Simulation summary

Within r2SCAN, SrCu4Sn2 in No. 140 is found to have a magnetization M of 0.00 μB per atom. Within r2SCAN, the Na4CdTl3(001) surface in No. 115 is found to have a surface formation energy of 0.48 J m-2. K3LiGeO4 in Pbca was studied in r2SCAN, where its B0 equals 49 GPa. Ge2SeS in Pmc21 was studied in r2SCAN+D4, where its cell volume per atom equals 22.6 Å³ per atom. the TaPd2(051) surface in No. 71 was studied in r2SCAN+rVV10, where its surface formation energy equals 2.69 J m-2. Pb4Sn2TaSbO13 in No. 5 (temperature: 300) was studied in r2SCAN, where its phonon thermal conductivity κph in the direction where it is highest, from the Boltzmann equation with r2SCAN at 300 K equals 0.99 W/(m·K), its directionally averaged lattice thermal conductivity κl at 300 K for a monoisotopic composition (Peierls–Boltzmann equation, r2SCAN) equals 0.94 W/(m·K), its τ_4ph⁻¹/τ_tot⁻¹ for heat-carrying modes (r2SCAN-BTE, T = 300 K) equals 21.7 %, its thermal-conductivity-weighted median phonon mean free path at 300 K from r2SCAN BTE calculations equals 0.9 nm, its r2SCAN phonon thermal conductivity in the a direction at 300 K from Boltzmann transport theory equals 0.96 W/(m·K) and its κph(300 K) parallel to b from the Peierls–Boltzmann equation at the r²SCAN level equals 0.91 W/(m·K). Within r2SCAN+rVV10, the Ta2Si2P5(0001) surface in No. 160 is found to have a work function φ of 5.77 eV. RbBaP in No. 194 was studied in HSE06, where its calculated minimum vertical gap between the valence and conduction bands equals 1.57 eV and its calculated Eg (with SOC) equals 1.31 eV. LaBiFe2O6 in No. 146 was studied in r2SCAN+U, with HSE06's ε∞, where its maximum zone-center phonon frequency with LO-TO splitting equals 676 1/cm. In experiments on MoO3 (Pnma), the formation enthalpy is -745.3 kJ/mol (298 K, Kubaschewski thermochemical tables). MoO3 in No. 87 was studied in r2SCAN+U, where its formation energy from the elements equals -1.84 eV per atom. Hg2Mo2O7 in No. 2 was studied in an independent-particle absorption spectrum (r2SCAN, shifted to HSE06's gap), where its calculated offset of the absorption edge above Eg equals 0.13 eV, its optical birefringence at 589 nm equals 0.461 and its index of refraction at 589 nm equals 2.53. Within r2SCAN, the Ti2GaB2(10-12) surface in No. 187 is found to have a surface formation energy of 2.48 J m-2. Within r2SCAN, AgGaSi2As4 in No. 82 is found to have a formation energy from the elements of -0.13 eV per atom. ZrTi3 in No. 59 was studied in r2SCAN, where its theoretical density equals 5.17 g/cm3, its signed distance to the hull of all other phases (positive above) equals 46 meV per atom, its cohesive energy per atom equals 4.89 eV per atom and its total density of states (TDOS) at EF equals 0.94 per eV per atom. Measurements on PbCO3 (Pnma) find a band gap of 4.4 eV. PbCO3 in No. 155 was studied in HSE06 with spin-orbit coupling, where its uniaxial spin fraction at the CB edge (HSE06) equals 57 %, its spin splitting at the bottom of the conduction band with the HSE06 hybrid functional equals 97 meV, its HSE06 band-gap energy (SOC included) equals 4.10 eV, its valence-band-edge spin splitting calculated with HSE06 equals 12 meV, its HSE06 k-linear spin-splitting coefficient at the CBM equals 0.59 eV Å and its HSE06-calculated overall uniaxial share of spin polarisation at the conduction band edge equals 56 %. When SrO2 (I4/mmm) is measured, the density is 4.78 g/cm³. Within rev-vdW-DF2, SrO2 in No. 139 is found to have a theoretical density of 4.74 g/cm3 and a signed distance to the hull of all other phases (positive above) of 21 meV per atom.